DFT results

Ca5VO6 (space group C2/m), +2% uniaxial strain along [010] by AM05 (remark: not the ground state) => largest atomic spin magnetic moment 2.429 Bohr magnetons, ΔE vs. the undeformed cell 2.869 meV/atom, uniaxial stress σ (positive in tension) 3.730 GPa
Ti₅MoAl₂C₄ (space group P-3m1) by HSE => computed electronic band gap 0.00 eV
Ca3CuAl3Si2 (space group P-62m) by GGA-PBEsol => bulk modulus K 69 GPa
half-Heusler lithium zinc phosphide, (111) plane strained biaxially by -1% by PBEsol+D3 => volume per atom 14.7 Å³/atom; vs experiment: unstrained LiZnP (F-43m): volume 16.08 Å³/atom (diffraction)
HfGeS₂ (space group R-3m) by LDA => electronic density of states near the Fermi level (within about 0.2 eV) 0.412 states/eV per atom, average electron speed at the Fermi level 6.820 10⁵ m/s
MgSc2SnO6 (space group R3) by rigid-ion Morse (force field) (remark: without LO-TO splitting) => ω_max(Γ) 757 cm^-1
InGaBAlAs4 (space group Pm) by GGA-PBEsol => lowest optical-branch frequency at the BZ center (negative for an imaginary mode) 43.49 cm^-1
bismuth niobate (BiNbO₄) (space group Cmc2₁), +0.75% [010] uniaxial strain by HSE => computed electronic band gap 3.73 eV; vs experiment: unstrained BiNbO4 (phase not stated): band gap 2.6 eV
WMoIrPt (space group Pmmm) by PET-OMAD-S (machine-learned potential) => bulk modulus K 308 GPa
FeHfF₆ (space group R-3m) by MS-PBEl (remark: doubtful: the run may have ended in a false, metastable or unconverged electronic or spin state) => computed electronic band gap 0.00 eV
nickel diselenide (NiSe₂) (space group P-3m1) by vdW-DF-cx (remark: without LO-TO splitting) => ω_max(Γ) 274 cm^-1
W₃TaN₄ (space group Pm) by GGA-PBEsol => elastic Debye temperature θD 323.9 K
TiCuAl₄ (space group I4/mmm) by r²SCAN => ρ0λ along c 6.995 10⁻¹⁶ Ω m²
Ca₂Os₂Si₂C (space group C2/m) by HSE => E_f -0.52 eV atom⁻¹
Al₇P₂As₃Sb₂ (space group R3m), (10-10) plane strained biaxially by +1.5% by PET-MAD-S 1.6 (machine-learned potential) => lowest optical-branch frequency at the BZ center (negative for an imaginary mode) 36.60 cm^-1
YZn₂SbO₆ (space group R3) by GGA-PBEsol => bulk modulus K 144 GPa
Zn5S3Te2 (space group C2), -3% uniaxial strain along [010] by r²SCAN (remark: without LO-TO splitting) => ω_max(Γ) 311 cm^-1
MgCd3Te2SSe (space group Pm) by optB88-vdW => directionally averaged hole effective mass (harmonic mean) 0.252 m_0
AlB₃PNAs₂ (space group Cm) by PET-MAD-S 1.6 (machine-learned potential) => bulk modulus K 141 GPa
Ta₂P₂TeSe (space group C2) by vdW-DF-C09 (remark: doubtful: it includes the strain energy of another functional's geometry) => ΔH_mix relative to TaPSe (Immm) and TaPTe (Immm) 29.22 meV/atom
NiAlP (space group F-43m) by MS2 => electronic density of states near the Fermi level (within about 0.2 eV) 0.167 states/eV per atom, average electron speed at the Fermi level 4.481 10⁵ m/s
LuCuSnS₃ (space group P2₁/m) by HSE => volume per atom 21.4 Å³/atom
InSb-IV (space group Cmcm), -1.2% uniaxial strain along [100] by GGA-PBEsol => electronic density of states near the Fermi level (within about 0.4 eV) 0.373 states/eV per atom, ΔE vs. the undeformed cell 1.765 meV/atom, uniaxial stress σ (positive in tension) -1.706 GPa
Fr₂Cs₃RbH₆ (space group Cm) by r²SCAN => lowest optical-branch frequency at the BZ center (negative for an imaginary mode) 27.28 cm^-1, mean high-frequency relative permittivity 2.944, n_avg (long-wavelength limit, mean over directions) 1.716